## Fr$_{2}$ZnCdAs$_{2}$ (P$\bar{6}$m2), +1% isotropic strain within the (0001) plane
SG4 results
cell volume per atom: 33.5 Å^3/atom

## C$_{10}$H$_{6}$Ga$_{2}$F$_{4}$N$_{4}$ (C2/m)
r2SCAN+D3(BJ) results
cell volume per atom: 11.7 Å^3/atom

## FeCoPt$_{5}$ (R3m)
SevenNet-l3i5 (machine-learned potential) results
cell volume per atom: 14.4 Å^3/atom

## TiIr$_{2}$Ga (I4/mmm), -2% uniaxial deformation along [001]
DFT-PBEsol results
cell volume per atom: 14.0 Å^3/atom

## ScSiO (R$\bar{3}$m)
MS1 results
cell volume per atom: 14.9 Å^3/atom

## FeB (Cmcm), spins parallel
DFT (LDA) results
cell volume per atom: 7.6 Å^3/atom
experimental value: FeB (Pnma): volume 8.23 Å³/atom (300 K, diffraction)

## Lu$_{2}$IrCo (P4/mmm), at 10 gigapascals
MS-PBEl results
cell volume per atom: 17.0 Å^3/atom

## IrCu$_{5}$ (P4/mmm)
DFT-HSE06 results
cell volume per atom: 12.4 Å^3/atom

## ZrSi3S8 (P2/m)
SevenNet-0+D3(BJ) (machine-learned potential) results
cell volume per atom: 19.6 Å^3/atom

## InGa$_{5}$AsP$_{5}$ (P3m1)
DFT-r2SCAN results
cell volume per atom: 21.5 Å^3/atom

## CsAgAu$_{2}$Se$_{2}$ (C2/m), C2/m ordering, 67% unlike pairs
DFT-r2SCAN results
cell volume per atom: 32.3 Å^3/atom

## zinc blende CdSe (F$\bar{4}$3m), +0.75% uniaxial deformation along [111]
OFR2 results
cell volume per atom: 28.3 Å^3/atom
experimental value: unstrained CdSe (P63mc): volume 28.05 Å³/atom (diffraction)

## CaPdAl$_{6}$ (P4/mmm)
AM05 results
cell volume per atom: 19.1 Å^3/atom

## CaMnF$_{6}$ (P312)
WC results
cell volume per atom: 13.7 Å^3/atom

## TiVMoN$_{3}$ (P3m1)
MACE-MPA-0 (machine-learned potential) results
cell volume per atom: 9.6 Å^3/atom

## Ta$_{3}$Nb$_{2}$VAs$_{3}$P$_{3}$ (C2), +4.5% uniaxial deformation along [001]
PET-OMat-S (machine-learned potential) results
cell volume per atom: 16.9 Å^3/atom

## K$_{2}$SnHfSe$_{4}$ (P$\bar{1}$)
PET-OMat-S (machine-learned potential) results
cell volume per atom: 28.4 Å^3/atom

## Ca$_{4}$AsSe$_{2}$Cl (I4/mmm)
DFT-r2SCAN results
cell volume per atom: 26.2 Å^3/atom

## Mg3Zn3S2Se4 (Cm)
DFT-r2SCAN results
cell volume per atom: 23.3 Å^3/atom

## Ba$_{2}$ZnO$_{3}$ (Immm), +1% uniaxial deformation along [100]
DFT-PBEsol results
cell volume per atom: 17.2 Å^3/atom
experimental value: unstrained Ba2ZnO3 (C2/c): volume 17.36 Å³/atom (diffraction)

## hcp Kr (P63/mmc)
r2SCAN+D3(BJ) results
cell volume per atom: 46.2 Å^3/atom

## Mn$_{3}$Co$_{4}$Ga (Cmmm)
DFT-PBEsol results
cell volume per atom: 11.1 Å^3/atom

## V$_{2}$PdSi$_{2}$ (P4/mbm), -2.25% isotropic strain within the (001) plane
PET-OMat-S (machine-learned potential) results
cell volume per atom: 13.4 Å^3/atom

## 3R-TaS2 (R3m), -0.5% uniaxial strain along [1-100]
r2SCAN+D3(BJ) results
cell volume per atom: 19.4 Å^3/atom
experimental value: unstrained TaS2 (Fmm2): volume 35.06 Å³/atom (diffraction)

## Cs4AuH3 (Fmmm), Fmm2 order
DFT-r2SCAN results
cell volume per atom: 37.0 Å^3/atom

## AgAlGeS$_{4}$ (P1)
PET-MAD-S 1.6 (machine-learned potential) results
cell volume per atom: 22.8 Å^3/atom

## MoReS$_{2}$Te$_{2}$ (Imm2), -1.6% isotropic strain within the (001) plane
DFT-r2SCAN results
cell volume per atom: 21.8 Å^3/atom

## Hg$_{3}$Zn$_{3}$Se$_{4}$Te$_{2}$ (Cm), -1.6% isotropic strain within the (100) plane
SG4 results
cell volume per atom: 27.0 Å^3/atom

## TiSiGe (Fdd2), +2% uniaxial deformation along [100]
DFT-PBEsol results
cell volume per atom: 14.9 Å^3/atom

## MnFe$_{3}$Te$_{4}$ (P$\bar{4}$2m)
DFT-PBEsol results
cell volume per atom: 22.7 Å^3/atom

## NaIn$_{2}$GaI$_{4}$ (P2/m)
DFT-r2SCAN results
cell volume per atom: 38.6 Å^3/atom

## VW$_{2}$ (P2$_{1}$/m)
DFT-PBEsol results
cell volume per atom: 14.8 Å^3/atom